{"formula": "BaAl2Si2", "sg": "I4/mmm", "xc": "r2SCAN", "volume [Å³/atom]": 22, "observed": "BaAl2Si2 (Pnma): volume 23.16 Å³/atom (298 K, diffraction)"}
{"formula": "KLiB2O4", "sg": "Pmn21", "xc": "HSE06", "volume [Å³/atom]": 12}